Simulation summary

- ScBi$_{2}$FeO$_{6}$ [R3], +1.5% strain along [0001], no Poisson relaxation: DFT (PBEsol) (remark: not the ground state) maximum local spin moment 3.682 μB, strain energy 1.184 meV/atom, longitudinal stress in uniaxial tension (+) or compression (−) 1.954 GPa
- Mn2AsCl [P4mm], +2.4% biaxial strain in the (001) plane: PBEsol+SOC maximum local spin moment 3.590 μB
- CaYCr2O6 [Pmn21]: DFT (r2SCAN) maximum local spin moment 2.480 μB
- GdWB$_{4}$ [Pbam]: PBE+U maximum local spin moment 6.860 μB
- Li$_{2}$MnVF$_{10}$ [P$\bar{1}$]: PBE+U maximum local spin moment 2.980 μB
- RbMnGaF$_{6}$ [Imma]: PBE+U maximum local spin moment 4.670 μB
- CrMnP$_{2}$S$_{6}$ [C2]: rev-vdW-DF2 maximum local spin moment 3.934 μB
- FeCoF$_{4}$ [Cmmm]: revPBE maximum local spin moment 3.630 μB
- Sr$_{2}$MnFeO$_{6}$ [Fm$\bar{3}$m]: DFT (PBE) maximum local spin moment 3.054 μB
- Ca$_{2}$Cu$_{2}$VO$_{5}$ [Cmmm]: PBE+U maximum local spin moment 1.580 μB
- LiAsCr$_{4}$O$_{8}$ [Imm2]: DFT (r2SCAN) maximum local spin moment 2.792 μB
- Rb2KFeF5 [P4/mbm]: PBE+U maximum local spin moment 3.770 μB
- La3FeAl2O9 [P4/mmm], at 8 GPa: DFT (PBE) (remark: doubtful: the k-mesh, or the interpolation on it, may be too coarse) maximum local spin moment 2.127 μB
- H$_{12}$CuSnN$_{2}$O$_{6}$ [P$\bar{1}$]: PBEsol+D3 maximum local spin moment 0.596 μB
- ordered CrICl$_{0.5}$Br$_{1.5}$, free-standing 2D crystal, isotropic in-plane strain of +1%: SCAN maximum local spin moment 3.028 μB
- CdCrAlO$_{4}$ [Imma]: PBE+U maximum local spin moment 2.980 μB
- MnZnOS [P3m1], -0.75% uniaxial strain along [0001]: PBE+U maximum local spin moment 4.512 μB
- manganese phosphorus trisulfide (MnPS$_{3}$) [C2/m], -3% equibiaxial strain in (001): rev-vdW-DF2 maximum local spin moment 4.099 μB, strain energy 16.17 meV/atom, half-trace of the in-plane stress tensor (compression negative) -4.404 GPa; vs measured: unstrained MnPS3 (monoclinic layered, antiferromagnetic, C2/m): ordered moment 4.43 μB (for Mn, neutron powder diffraction)
- MnTa$_{2}$O$_{7}$ [Cm]: PBE+U maximum local spin moment 3.280 μB
- Li$_{4}$Mn$_{3}$AlO$_{8}$ [C2]: PBE+U maximum local spin moment 3.850 μB
- KMnO₄Sb [R3̄]: DFT (r2SCAN) maximum local spin moment 4.500 μB
- CrO₇RuSr₃ [Amm2]: PBE+U maximum local spin moment 2.840 μB
- VNbAs$_{2}$Cl$_{2}$ [P2/m], (010) in-plane biaxial strain of +3%, no out-of-plane cell relaxation: DFT (PBEsol) maximum local spin moment 1.536 μB, strain energy 12.58 meV/atom, half-trace of the in-plane stress tensor (compression negative) 3.091 GPa
- FePS3, sheet: DFT (PBEsol) (remark: doubtful) maximum local spin moment 2.673 μB